First-principles data

LiBa₄Ga₅Se₁₂ (space group P4̄2₁c, tetragonal)
functional: SCAN
unit-cell parameter a: 13.698 Å
c: 6.544 Å
experiment: a = 13.591, c = 6.515 Å (93 K, diffraction)

RbCuZrSe3 (space group Cmcm), on the r2SCAN+rVV10 structure
functional: PBE0
computed energy gap: 1.64 eV
experiment: band gap = 0.95 eV (diffuse reflectance)

diopside (calcium magnesium metasilicate)
functional: SCAN
unit-cell parameter a: 9.727 Å
b: 8.875 Å
c: 5.245 Å
unit-cell angle β: 106.02 degrees
experiment: a = 9.743, b = 8.923, c = 5.251 Å (on the paper's own axes)

wurtzite AlN (space group P63mc), on the r2SCAN structure
functional: QSGW with the vertex
computed energy gap: 6.58 eV
experiment: band gap = 6.2 eV (2H, direct)

CuH (space group P63mc)
functional: RPBE
C33: 140 GPa
C44: 32.6 GPa
C66: 31.3 GPa

LaB6 (space group Pm-3m)
functional: revPBE
V/N: 10.4 Å³ per atom
experiment: volume = 10.26 Å³/atom (diffraction)

K3Nb2AsSe11 (space group Cc)
functional: SCAN
V/N: 28.4 Å³ per atom
experiment: volume = 27.76 Å³/atom (diffraction)

NbS2Cl2 (space group C2/m)
functional: PBE0
remark: it relaxed far from the starting structure
V/N: 26.2 Å³ per atom
experiment: volume = 21.90 Å³/atom (diffraction)

pyrochlore yttrium dititanate
functional: BLYP
V/N: 12.2 Å³ per atom
experiment: volume = 11.70 Å³/atom (293 K, diffraction)

C15 HfV2 (space group Fd-3m)
functional: rVV10
remark: from a calculation that gave no moduli
C11: 145 GPa
C12: 148 GPa
C13: 148 GPa
C33: 145 GPa
C44: 0.8 GPa
C66: 0.8 GPa
experiment: C11 = 128 GPa (Laves C15, 200 K), C12 = 102 GPa (Laves C15, 200 K), C44 = 17 GPa (200 K, sound velocity)

perovskite BaZrS3 (space group Pnma)
functional: PBE0
computed energy gap: 2.47 eV
experiment: band gap = 1.83 eV (distorted perovskite, powder, diffuse reflectance and transmittance)

zinc selenite (ZnSeO₃) (space group Pbca, orthorhombic)
functional: PBE+D3
unit-cell parameter a: 6.255 Å
b: 12.067 Å
c: 7.201 Å
experiment: a = 6.225, b = 11.976, c = 7.188 Å (diffraction, on the paper's own axes)

Cs3Sb2Br9 (space group P-3m1)
functional: revPBE+D3
computed energy gap: 1.95 eV
experiment: optical gap = 2.3 eV (powder)

NbPt₃ (space group P2₁/m, monoclinic)
functional: r2SCANh
V/N: 15.5 Å³ per atom
experiment: volume = 15.35 Å³/atom (diffraction)

Fe7C3 (space group Pnma)
functional: vdW-DF-cx
m_spin(Fe): 1.80 μ_B

Ti2CS (space group P63/mmc)
functional: B3LYP
Debye characteristic temperature: 739 K
experiment: Debye temperature = 765 K (hexagonal 211 MAX phase, ceramic, calorimetric, specific heat)

EuO (space group Fm-3m)
functional: PBEsol, Reuss's bound at 300 K, on the crystal relaxed again in that
compression modulus: 106 GPa
experiment: bulk modulus = 110 GPa (298 K)

Rb2CuCl4 (space group Cmce)
functional: MS2
G (polycrystalline average): 8.44 GPa
isotropic modulus of elasticity E: 21.8 GPa
aggregate Poisson's ratio: 0.292
C11: 41.5 GPa
C12: 11.1 GPa
C13: 11.1 GPa

chalcopyrite-type zinc tin phosphide
functional: r2SCANh
C33: 118 GPa
C44: 58.2 GPa
C66: 57.6 GPa

tin selenohypodiphosphate (Sn₂P₂Se₆) (space group P2₁/c, monoclinic)
functional: BEEF-vdW
E_f: -0.26 eV/atom

sodium (Na) (space group Im3̄m, cubic)
functional: HSEsol
compression modulus: 8 GPa
experiment: bulk modulus = 6.5 GPa

TiFe (space group Pm-3m)
functional: vdW-DF-cx
m_spin(Ti): 0.00 μ_B
m_spin(Fe): 0.00 μ_B

ZrIr (space group Pm3̄m, cubic)
functional: GGA-PBE
V/N: 18.1 Å³ per atom
experiment: volume = 18.26 Å³/atom (diffraction)

Ca10Ge16B6O51 (space group Pba2), on the r2SCAN structure
functional: B3LYP
computed E_g^dir: 5.27 eV